MgZn4O5 (space group R3m), neutral vacant O site (site 2 of 5), 30-site supercell by DFT-PBE -> mean outward displacement of first-shell atoms from the defect site -0.184 Å, largest displacement of a host atom 0.245 Å
FeB-type YNi(001), thickness t = 13.5 Å by DFT-PBE (remark: doubtful: it includes the strain energy of another functional's geometry) -> surface energy 1.29 J/m2
MnFe (space group P4/mmm) by AM05 (remark: doubtful) -> calculated bandgap energy 0.00 eV
GeHfO4 (space group P6_3mc), As substituting for O (site 1 of 2), 1 in every 24 substituted by DFT-PBEsol -> mean distance between the dopant and its 2 nearest neighbours 2.535 Å, volume change per atom -4.286 %
cubic mercury telluride(110) (space group F-43m), thickness t = 11.5 Å by DFT-PBE (remark: doubtful: it includes the strain energy of another functional's geometry) -> surface energy 0.11 J/m2
W2MoSi6(001) (space group C222), thickness t = 6.6 Å by SCAN -> WF 4.27 eV
titanium ditelluride (TiTe2) (space group Fd-3m) by PET-OMat-S (machine-learned potential) -> heat of formation -0.67 eV/atom [experiment: TiTe2 (P-3m1): formation enthalpy -50.9 kcal/mol]
HfSiO4 (space group Cmmm), (010) surface, 6.5 Å film by PET-OMat-S+D3(BJ) (machine-learned potential) -> surface energy 1.29 J/m2
CuPt-ordered InAlP2(11-20) (space group R3m), thickness t = 8.0 Å by MACE-MPA-0+D3(BJ) (machine-learned potential) -> surface energy 0.88 J/m2
BaSn5 (space group P6/mmm), Sr substituting for Ba, x_Sr = 25% by optB88-vdW (remark: doubtful) -> mean density of states in a window of roughly ±0.4 eV centred on E_F 0.492 states/eV per atom
orthorhombic tungsten diphosphide by SevenNet-0 (machine-learned potential) -> V/N 15.0 Å³ per atom [experiment: volume 14.64 Å³/atom (diffraction)]
PbCdSeTe (space group R3m), P substituting for Se, 1 in every 7 substituted by MACE-MPA-0 (machine-learned potential) -> substitution energy 1.56 eV
Cu3In2AlO6 (space group C2/m) by MACE-MPA-0+D3(BJ) (machine-learned potential) -> V/N 12.7 Å³ per atom
wurtzite cadmium selenide by Stillinger-Weber (force field) -> V/N 27.7 Å³ per atom [experiment: volume 28.05 Å³/atom (diffraction)]
CdHg2STe2 (space group P3m1), (11-20) surface, 4.5 Å film by PET-MAD-S 1.6 (machine-learned potential) -> surface energy 0.17 J/m2
Na3Li3Bi2(11-20) (space group P-6m2), thickness t = 10.4 Å by DFT-PBE -> ionization potential (IP) 3.52 eV
GaVS4(110) (space group Cmcm), thickness t = 5.6 Å by DFT-PBE (remark: doubtful: it includes the strain energy of another functional's geometry) -> surface energy 0.67 J/m2
Zn5S3Se2(100) (space group C2), thickness t = 4.3 Å by DFT (LDA) -> conduction band minimum below the vacuum level 4.06 eV
C (space group Fd-3m), (111) surface, 18.5 Å film, hydrogen-capped by PBE0@PBE -> conduction band minimum below the vacuum level 0.46 eV
tetradymite-type Bi2Te2Se (space group R-3m), sheet, 1 layer by PBE+D3(BJ) -> cleaving energy 0.43 J/m2
Al5In3P3As2Sb3 (space group Pm) by DFT-PBEsol (remark: doubtful: the gap is so narrow that the bands may be crossed or inverted) -> calculated bandgap energy 0.10 eV
barium titanium sulfide (BaTiS3) (space group Pm-3m) by DFT-PBEsol -> V/N 21.5 Å³ per atom [experiment: BaTiS3 (P63/mmc): volume 22.92 Å³/atom (diffraction)]
In3Al3Sb4As2 (space group Cm) by MACE-MPA-0+D3(BJ) (machine-learned potential) -> V/N 29.4 Å³ per atom
rhombohedral germanium selenide by rSCAN -> calculated smallest direct gap 0.520 eV [experiment: GeSe (orthorhombic layered, Pnma): smallest direct gap 1.21 eV (300 K, photoreflectance)]
Hf2TiSnS4Se4 (space group Cm) by PBE+D3(BJ) -> mean density of states in a window of roughly ±0.4 eV centred on E_F 0.169 states/eV per atom, energy relative to the composition-weighted average of HfSnS2Se2 and HfTiS2Se2 in their Pm forms 16.67 meV/atom
NiAs-type nickel bismuthide(11-20), thickness t = 8.2 Å by DFT-PBE -> WF 4.07 eV
Ga2Al2GeO8(001) (space group C2/m), thickness t = 15.2 Å by DFT (LDA) -> conduction band minimum below the vacuum level 5.69 eV
tin dioxide (SnO2) (space group P4_2/nmc), (100) face, thickness t = 10.8 Å by DFT (LDA) (remark: doubtful: it includes the strain energy of another functional's geometry) -> surface energy 1.28 J/m2
Sc3In2AlN6(100) (space group C2/m), thickness t = 14.3 Å by DFT-PBEsol -> surface energy 2.05 J/m2
CuAu-ordered InGaP2 (space group P-4m2) by HSE06@PBE -> calculated bandgap energy 1.73 eV [experiment: InGaP2 (alloy, F-43m): band gap 1.9 eV (295 K)]
Sb2SSeI2 (space group Pmc2_1), atomically thin sheet, 1L by HSE06@PBE -> conduction band minimum below the vacuum level 4.12 eV
ZrTi3VN5 (space group I4mm) by MACE-MPA-0 (machine-learned potential) -> heat of formation -1.58 eV/atom